| Compound | Symmetry | Case | Functional | Remark | Result | observed |
|---|---|---|---|---|---|---|
| RbKBrI | #123 | - | PET-OMAD-S (machine-learned potential) | - | bulk modulus 12 GPa | - |
| In6MoO12 | #148 | - | HSE06@PBE | - | calculated smallest direct gap 3.736 eV | - |
| Fe2PtPd | #47 | - | DFT-r2SCAN | - | density of states within about 0.2 eV of the Fermi level 0.591 states/eV per atom; mean Fermi velocity 4.970 10⁵ m/s; spin polarisation near the Fermi level -52.10 %; largest spin moment on one atom 3.183 μB | - |
| KCNTe | #57 | - | DFT-PBEsol | - | mean electron mass 0.79 electron masses | - |
| cubic strontium titanium oxide | #221 | +1.5% uniaxial strain parallel to [111] | rSCAN | - | mean electron mass 0.62 electron masses | SrTiO3 (Pm-3m): electron mass = 1.5 mₑ (a cyclotron mass, at a low temperature, by quantum oscillations, on electron-doped single crystals) |
| Al3P2As | P3m1 | - | DFT-PBE | - | lattice constant a 3.938 Å; lattice constant c 19.41 Å; density 2.775 g/cm³; mean distance to the nearest neighbour 2.406 Å; shortest distance from P to its first shell of neighbours 2.393 Å; longest distance from P to its first shell of neighbours 2.403 Å | - |
| ZnSiO3 | Pnma | - | DFT-PBE | - | volume 8.6 Å³ per atom | ZnSiO3 (C2/c): volume = 11.05 Å³/atom (diffraction) |
| ZnFeSe2 | P-4m2 | -1% uniaxial strain along [001] | rev-vdW-DF2 | - | volume 21.0 Å³ per atom | - |
| Ag6CuVF12 | #148 | - | DFT-r2SCAN | - | largest spin moment on one atom 1.600 μB | - |
| copper indium oxide | #99 | - | PBE+D3(BJ) | - | density 7.191 g/cm³; mean distance to the nearest neighbour 2.074 Å; lattice constant a 3.959 Å; lattice constant c 3.099 Å; mean distance from the In site to its 4 nearest neighbours 2.338 Å | - |
| wurtzite aluminum antimonide | #186 | (0001) biaxial strain, ε = +2.25% | CHGNet 0.3.0+D3(BJ) (machine-learned potential) | - | energy relative to the unstrained cell 5.019 meV/atom; mean in-plane stress, positive in tension 1.187 GPa | - |
| Pb2Hg2SeSTe2 | #25 | - | SevenNet-0 (machine-learned potential) | - | energy of formation -0.26 eV per atom | - |
| vanadium ditelluride | - | 2D sheet | DFT-HSE06 | doubtful: this k-mesh is coarse for a metal | work function 5.22 eV | - |
| FeB-type titanium monosilicide | #62 | -3.6% uniaxial strain parallel to [010] | WC | - | density of states within about 0.2 eV of the Fermi level 0.358 states/eV per atom | - |
| MgZnIn4O8 | #216 | - | DFT-PBEsol | - | mean electron mass 0.20 electron masses | - |
| lithium orthoantimonate | #139 | - | DFT-PBE | - | energy of formation -1.71 eV per atom | - |